Formula; Symmetry; System; experiment; Functional; Remark; Volume [Å³/atom]
wurtzite ZnSe; P63mc; +3% biaxial strain in the (0001) plane; unstrained ZnSe (P63mc): volume 22.39 Å³/atom (diffraction); PBEsol+D3; -; 23.3
IrMoWO9; No. 99; at 12 GPa; -; DFT-PBEsol; -; 12.8
W3Al; No. 166; -; -; EAM (force field); -; 16.5
PbHfSr2O6; No. 123; -; -; DFT-PBEsol; -; 14.4
cubic Laves phase Mn2Zr; -; -; -; DFT-PBE; -; 14.4
pyrochlore Nb2Ca2O7; -; +0.5% biaxial strain in the (110) plane; unstrained Nb2Ca2O7 (Fd-3m): volume 12.56 Å³/atom (diffraction); MACE-MPA-0+D3(BJ) (machine-learned potential); -; 13.4
CdHg5S6; Pm; -; -; Stillinger-Weber (force field); -; 25.1
MoSSe; No. 187; -2.4% biaxial strain in the (0001) plane; -; GFN1-xTB (tight binding); doubtful: it relaxed to a cell whose proportions differ from the given one's by over 8%; 18.2
Co6W2P3; No. 59; -; -; DFT-PBE; -; 11.5
In4N3As; No. 38; -; -; DFT-PBE; -; 19.1
Al2NiPt; No. 31; +1.5% biaxial strain in the (100) plane; -; DFT-PBE; -; 14.3
Ta3VO10; P-4; -; -; PET-MAD-S 1.6 (machine-learned potential); -; 13.3
rock-salt CdTe; -; -; CdTe (F-43m): volume 34.01 Å³/atom (diffraction); DFT (LDA); -; 26.3
In2SbCl; No. 187; -; -; rev-vdW-DF2; -; 31.9
SnSi3; P3m1; +1.6% uniaxial strain along [11-20]; -; GFN1-xTB (tight binding); -; 24.3
B2 TiAu; Pm-3m; -; volume 17.23 Å³/atom (diffraction); EAM (force field); -; 18.1
Al8Te4Se3S; No. 156; -; -; r2SCAN+D3(BJ); -; 27.5
Ni5PtMn4; No. 123; -; -; PET-OMat-S (machine-learned potential); -; 12.4
ordered Ga0.125Al0.875N; No. 8; -; -; DFT-PBEsol; -; 10.6
NiCo3Si8; No. 65; at 5 GPa; -; MACE-MPA-0 (machine-learned potential); -; 12.7
PbZnS2; No. 129; at 2 GPa; -; r2SCAN+rVV10; -; 23.0
Li2Se; Fm-3m; at 4 GPa; Li2Se (Fm-3m) at ambient pressure: volume 18.05 Å³/atom (diffraction); DFT-PBE; -; 16.4
ordered Hf0.5Zr0.5N; No. 123; -; -; DFT-r2SCAN; -; 11.8
rhombohedral V2O3; -; -3% biaxial strain in the (10-10) plane; unstrained V2O3 (R-3c): volume 9.91 Å³/atom (diffraction); DFT-PBEsol; -; 9.2
ordered Cd0.25Mg0.75O; No. 8; -; -; DFT-PBE; -; 13.3
AgCoMnGe; No. 216; -; -; DFT-PBEsol; -; 13.5
ordered W0.5Mo0.5S2; No. 187; -; -; DFT (LDA); -; 17.0
TaNb3V2N6; P3m1; -0.75% biaxial strain in the (0001) plane; -; MACE-MPA-0 (machine-learned potential); -; 10.1
Fe2LuO4; No. 166; spins ferromagnetic; Fe2LuO4 (R-3m): volume 12.34 Å³/atom (diffraction); DFT-PBEsol; -; 12.0
TiInCs2H6; No. 225; -; -; MACE-MPA-0 (machine-learned potential); -; 18.5
Si4C3Ge; No. 6; +2% biaxial strain in the (001) plane; -; DFT-PBEsol; -; 12.8
ReTiSe4; No. 187; -; -; PBE+D3(BJ); -; 20.2